crystal & space group & case & functional & remark & highest Γ-point phonon frequency [cm-1] & experiment \\
\hline
AlCoIrTi & #216 & external pressure of 8 GPa & PBEsol & without LO-TO splitting & 350 & - \\
BaCaIn2Al2Te8 & P422 & -2% biaxial strain in the (001) plane & r²SCAN & without LO-TO splitting & 325 & - \\
N₅Ta₂TiV₂ & #156 & - & PET-OMAD-S (machine-learned potential) & without LO-TO splitting & 642 & - \\
AsLa₂Te & #123 & - & PET-OMat-S (machine-learned potential) & without LO-TO splitting & 169 & - \\
Cd₃Mg₂S₃Se₂ & #160 & -3% biaxial strain parallel to (0001) & PET-MAD-S 1.6+D3(BJ) (machine-learned potential) & without LO-TO splitting & 389 & - \\
B2 PtAl & Pm-3m & - & HSE03 & without LO-TO splitting & 216 & - \\
1T-SiTe₂ & - & -2% strain applied along the [112̄0] axis & rVV10 & without LO-TO splitting & 265 & - \\
Ti2VSi3 & Amm2 & at 12 GPa & PET-OMat-S (machine-learned potential) & without LO-TO splitting & 436 & - \\
CuAgCoBr4 & I-4 & -1.5% uniaxial strain along [110] & HSE06 & without LO-TO splitting & 231 & - \\
AgPtZr₄ & #123 & - & MACE-MPA-0 (machine-learned potential) & without LO-TO splitting & 213 & - \\
CdSeSnTe & #166 & - & PBEsol & without LO-TO splitting & 148 & - \\
MoN₃Sc & #40 & +4.5% equibiaxial strain in (100), other strain components zero & r²SCAN & without LO-TO splitting & 889 & - \\
NbMoAl & Imma & - & PBEsol & without LO-TO splitting & 514 & - \\
Cr₄Ru & #87 & - & HSE06 & without LO-TO splitting & 338 & - \\
Cu₃V₂Zn & #123 & - & PET-OMAD-S (machine-learned potential) & without LO-TO splitting & 276 & - \\
Pb2Cd2S3Te & Cm & +1.6% uniaxial strain along [010] & PBEsol & doubtful: this method may have relaxed the cell to another structure than the given one; without LO-TO splitting & 228 & - \\
Ge₂HfPt & #129 & - & r²SCAN & without LO-TO splitting & 212 & - \\
SrGeSSe & P4/mmm & - & PET-MAD-S 1.6 (machine-learned potential) & without LO-TO splitting & 272 & - \\
berndtite (S₂Sn) & #164 & - & rev-vdW-DF2 & without LO-TO splitting & 328 & highest zone-centre phonon 339 cm⁻¹ (single crystal, room-temperature far-infrared reflectivity) \\
Heusler Au₂InY & #225 & - & PBEsol & without LO-TO splitting & 152 & - \\
Co₅Ni & #10 & same cell size and shape as NiCu₅ & EAM (force field) & without LO-TO splitting & 285 & - \\
BiNY₂ & #129 & - & PBEsol & without LO-TO splitting & 503 & - \\
rocksaline MgMoN₂ & - & - & r²SCAN & without LO-TO splitting & 793 & - \\
Hg₂MgMn₂Te₅ & #44 & same cell size and shape as MgCd₂Hg₂Te₅ & PBEsol & without LO-TO splitting & 250 & - \\